Simulation summary

PET-MAD-S 1.6+D3(BJ) (machine-learned potential) predicts that trigonal ordered WS<sub>0.75</sub>Se<sub>1.25</sub> (space group #156) (-1% isotropic strain within the (0001) plane) has a volume of 19.3 Å³ per atom.
PET-OMat-S+D3(BJ) (machine-learned potential) gives tetragonal Ca<sub>5</sub>OSe<sub>4</sub> (space group #139) a volume of 23.3 Å³ per atom.
MACE-MPA-0 (machine-learned potential) gives cubic RuSi (space group #225) a volume of 14.6 Å³ per atom.
PBE predicts that 4H-Ge (space group P63/mmc) has a volume of 24.0 Å³ per atom. Experiment gives Ge (Fd-3m) a volume of 22.63 Å³/atom (diffraction).
r2SCAN predicts that rhombohedral CsZnAs<sub>3</sub>O<sub>6</sub> (space group #146) has a volume of 18.5 Å³ per atom.
PBEsol gives YH3 (space group Fm-3m) (-1.2% biaxial strain in the (001) plane) a volume of 8.3 Å³ per atom. In experiments on unstrained YH3 (P-3c1), the volume is 9.57 Å³/atom (diffraction).
PBEsol gives SrAl2ZrO6 (space group R32) (at 4.5 GPa) a volume of 10.0 Å³ per atom.
LDA predicts that tetragonal ZrSiGe<sub>2</sub> (space group #115) has a volume of 23.8 Å³ per atom.
SevenNet-l3i5 (machine-learned potential) predicts that rhombohedral Hf<sub>2</sub>Zr<sub>2</sub>CN<sub>2</sub> (space group #160) (+0.75% isotropic strain within the (0001) plane) has a volume of 14.2 Å³ per atom.
r2SCAN gives monoclinic ordered Ta<sub>0.25</sub>Nb<sub>0.75</sub>Se<sub>2</sub> (space group #10) (uniaxially strained by -1.5% along [100]) a volume of 22.3 Å³ per atom.
PET-MAD-S 1.6+D3(BJ) (machine-learned potential) gives monoclinic Bi<sub>2</sub>Sb<sub>2</sub>Se<sub>3</sub>Te<sub>3</sub> (space group #8) (+1.5% isotropic strain within the (001) plane) a volume of 31.4 Å³ per atom.
PET-OMat-S (machine-learned potential) predicts that Na4Mg2SeS3 (space group Fmm2) (+1.5% uniaxial strain along [010]) has a volume of 26.3 Å³ per atom.
PBE gives triclinic ZrGeSi<sub>2</sub>N<sub>4</sub>O<sub>2</sub> (space group #1) a volume of 14.3 Å³ per atom.
PBEsol gives trigonal Hg<sub>6</sub>S<sub>5</sub>Se (space group #156) a volume of 26.1 Å³ per atom.
GFN1-xTB (tight binding) predicts that triclinic In<sub>2</sub>GaAlN<sub>4</sub> (space group #1) (ordered P1 structure with 56% unlike-atom pairs) has a volume of 14.9 Å³ per atom.
MACE-MPA-0 (machine-learned potential) gives cubic MgCuAl<sub>4</sub>O<sub>8</sub> (space group #216) a volume of 9.8 Å³ per atom.
PET-MAD-S 1.6 (machine-learned potential) gives Ni4SiGe3 (space group Pm) a volume of 13.0 Å³ per atom.
WC gives monoclinic YNbO<sub>4</sub> (space group #13) a volume of 12.1 Å³ per atom. In the lab, YNbO4 (C2/c) shows a volume of 12.36 Å³/atom (diffraction).
PET-MAD-S 1.6+D3(BJ) (machine-learned potential) predicts that ferroelectric LiNbO3 (space group R3c) has a volume of 10.4 Å³ per atom. As measured, it has a volume of 10.55 Å³/atom (diffraction).
PBEsol gives α-WO<sub>3</sub> (space group #129) a volume of 13.7 Å³ per atom. In experiments on it, the volume is 13.83 Å³/atom (diffraction).
AM05 predicts that orthorhombic ordered Cd<sub>0.5</sub>Hg<sub>0.5</sub>Te (space group #26) (uniaxially strained by +2.4% along [100]) has a volume of 35.4 Å³ per atom.
MEAM (force field) gives orthorhombic CoCu<sub>3</sub> (space group #47) (+2% isotropic strain within the (001) plane) a volume of 12.1 Å³ per atom.
PBEsol gives monoclinic LaScSi<sub>2</sub>O<sub>7</sub> (space group #5) a volume of 12.7 Å³ per atom.
MS2 predicts that L12-ordered CuPt<sub>3</sub> has a volume of 14.1 Å³ per atom.
optB88-vdW predicts that NbIr (space group P4/mmm) has a volume of 16.2 Å³ per atom. Experiment gives it a volume of 15.68 Å³/atom (diffraction).
PBE predicts that CuAu-ordered In<sub>0.5</sub>Ga<sub>0.5</sub>Sb (-0.5% isotropic strain within the (001) plane) has a volume of 33.4 Å³ per atom.
r2SCAN predicts that monoclinic BaMgF<sub>2</sub>Br<sub>2</sub> (space group #8) has a volume of 23.4 Å³ per atom.
PBE predicts that orthorhombic InGa<sub>3</sub>P<sub>3</sub>Sb (space group #25) has a volume of 24.2 Å³ per atom.
PBE gives tetragonal NaBiZr<sub>2</sub>O<sub>6</sub> (space group #99) a volume of 14.7 Å³ per atom.
GFN1-xTB (tight binding) gives rhombohedral ordered Ge<sub>0.2</sub>Si<sub>0.8</sub> (space group #166) a volume of 22.4 Å³ per atom.
MACE-MPA-0 (machine-learned potential) predicts that tetragonal Mg4SSeTe2 (space group P-42m) (biaxially strained by +1% in the (001) plane) has a volume of 29.7 Å³ per atom.
PET-MAD-S 1.6 (machine-learned potential) predicts that rhombohedral AlBSb<sub>2</sub> (space group #160) has a volume of 23.6 Å³ per atom.